{"compound": "AsF5", "space_group": "I4", "method": "HSE06", "calculated least direct gap [eV]": 7.13}
{"compound": "TiRa2PoO6", "space_group": "R3m", "method": "r²SCAN+rVV10", "magnetic moment [μB/atom]": 0.00}
{"compound": "ThGdN2", "space_group": "I41/amd", "method": "r2SCAN", "density [g/cm³]": 10.56, "cohesive energy [eV/atom]": 6.65, "states at Fermi level [per eV per atom]": 0.28}
{"compound": "Ca3HgTl", "space_group": "Pmc21", "system": "compare: mixture", "method": "LDA", "volume in LDA [Å³ per atom]": 28.38, "formation energy in LDA [eV per atom]": -0.514}
{"compound": "FeAsO4", "space_group": "P3121", "method": "r2SCAN", "density [g/cm³]": 3.64, "energy above competing phases [meV/atom]": 19, "cohesive energy [eV/atom]": 4.59, "measured": "FeAsO4 (monoclinic, P21/c): density = 4.32 g/cm³ (single crystal, specific gravity)"}
{"compound": "RbBaCuC4", "space_group": "I4mm", "method": "r2SCAN", "volume [Å³/atom]": 24.4}
{"compound": "Rb2(OH)2·H2O", "space_group": "P1", "method": "r²SCAN+rVV10", "magnetic moment [μB/atom]": 0.00}
{"compound": "RbAg2F5", "space_group": "Cmmm", "method": "r2SCAN", "density [g/cm³]": 5.11, "energy above competing phases [meV/atom]": 80, "cohesive energy [eV/atom]": 3.07}
{"compound": "PdCuLaO4", "space_group": "C2/c", "method": "PBE", "formation energy [eV/atom]": -1.61}
{"compound": "MnO2", "space_group": "P21/c", "method": "r2SCAN", "volume [Å³/atom]": 9.1, "measured": "MnO2 (P42/mnm): volume = 9.24 Å³/atom (diffraction)"}
{"compound": "RuSi2BP5", "space_group": "P1", "method": "PBE", "cohesive energy [eV/atom]": 4.76}
{"compound": "SnCs2I3Cl3", "space_group": "R3m", "method": "r2SCAN", "density [g/cm³]": 3.95, "energy above competing phases [meV/atom]": 26, "cohesive energy [eV/atom]": 2.78}